According to BEEF-vdW, corundum-type vanadium sesquioxide has a volume of 10.3 Å³/atom. Experiment gives it a volume of 9.86 Å³/atom (diffraction).